First-principles data

Compound & Space group & System & Method & Calculated smallest direct gap [eV] & observed \\
\hline
ε-FeSi & - & at 1.5 GPa & optB88-vdW & 0.217 & FeSi (cubic FeSi (B20), P213) at ambient pressure: smallest direct gap = 0.07 eV (single crystal, 7 K, spectroscopic ellipsometry) \\
Ga4PAs3 & P-43m & - & HSE & 1.711 & Ga4PAs3 (alloy, F-43m): band gap = 1.72 eV (film, photoluminescence) \\